Computed values

At the DFT-r2SCAN level, the Ga_C defect in tetragonal CSiO4 (space group I4_1md) (dopant: Ga, 12.5%) shows a cell parameter a of 5.632 Å, a unit cell dimension c of 7.533 Å, a ⟨d⟩ from the doped site to its 2 NNs of 1.698 Å and a relative variation of the volume per atom of 5.232 %. According to DFT-PBEsol, D022 TaGa3 has a cell parameter a of 3.792 Å and a unit cell dimension c of 8.659 Å. Experiment gives it a = 3.79, c = 8.94 Å (diffraction). At the DFT-PBE level, trigonal TaWN2 (space group P3m1) shows a cell parameter a of 3.061 Å, a unit cell dimension c of 6.198 Å, a density of 12.97 g/cm^3, a mean nearest-neighbour (NN) spacing of 1.977 Å and a shortest interatomic contact of 1.965 Å. According to DFT-PBEsol, Sb substituting for Pb in Pb2ZrTiO6 (space group Pmm2) (1 in 8) has a cell parameter a of 4.017 Å, a b-axis lattice constant of 7.986 Å, a unit cell dimension c of 4.237 Å, a ⟨d⟩ from the doped site to its 8 NNs of 2.582 Å and a relative variation of the volume per atom of 0.042 %. At the DFT-PBEsol level, tetragonal HfSiO4 (space group I-4m2) shows a cell parameter a of 3.712 Å, a unit cell dimension c of 9.773 Å, a density of 6.674 g/cm^3, a mean nearest-neighbour (NN) spacing of 1.829 Å and a Hf–neighbour distance averaged over the 6 closest atoms of 2.039 Å. Experimentally, HfSiO4 (zircon type (hafnon), I41/amd) has a density of 6.95 g/cm³ (synthetic). According to DFT-PBE, the O_P defect (site 2 of 3) in tetragonal In5AlP6 (space group P-4m2) (substituted fraction x = 1/12) has a cell parameter a of 4.120 Å, a unit cell dimension c of 17.41 Å, a ⟨d⟩ from the doped site to its 4 NNs of 2.315 Å and a relative variation of the volume per atom of -2.998 %. According to DFT-PBE, WMoN (space group Imma) has a cell parameter a of 4.204 Å, a b-axis lattice constant of 4.250 Å, a unit cell dimension c of 8.256 Å, a density of 13.23 g/cm^3, a mean nearest-neighbour (NN) spacing of 2.125 Å and a shortest interatomic contact of 2.122 Å. According to DFT-PBE, a (001)-oriented slab of ordered Zr0.5Ti0.5O2 (~8 Å thick ({001} of the parent tetragonal lattice)) has a cell parameter a of 5.519 Å, a b-axis lattice constant of 5.535 Å, a mean nearest-neighbour (NN) spacing of 1.933 Å and a thickness d from the bottommost to the topmost atom of 6.198 Å. According to DFT-PBE, Ge substituting for Ga in GaAl3O6 (space group R3) (1 in 4) has a cell parameter a of 4.892 Å, a unit cell dimension c of 13.28 Å, a ⟨d⟩ from the doped site to its 6 NNs of 2.103 Å and a relative variation of the volume per atom of 1.101 %. According to DFT-PBE, the P_Si defect (site 1 of 5) in monoclinic Ge7Si5 (space group Cm) (dopant: P, 10%) has a cell parameter a of 17.17 Å, a b-axis lattice constant of 4.023 Å, a unit cell dimension c of 7.993 Å, a ⟨d⟩ from the doped site to its 4 NNs of 2.414 Å and a relative variation of the volume per atom of -0.053 %. According to DFT-r2SCAN, the Pb_Na defect in cubic NaSrIn3P4 (space group P-43m) (substituted fraction x = 1/4) has a cell parameter a of 6.370 Å, a ⟨d⟩ from the doped site to its 4 NNs of 2.655 Å and a relative variation of the volume per atom of 3.669 %. At the DFT-PBEsol level, ThCr2Si2-type BaPd2As2 (space group I4/mmm) shows a cell parameter a of 4.446 Å, a unit cell dimension c of 10.43 Å, a density of 8.056 g/cm^3, a mean nearest-neighbour (NN) spacing of 2.725 Å and a shortest interatomic contact of 2.550 Å. When it is measured, a = 4.489, c = 10.322 Å (ThCr2Si2-type tetragonal, single crystal, 300 K, powder X-ray diffraction).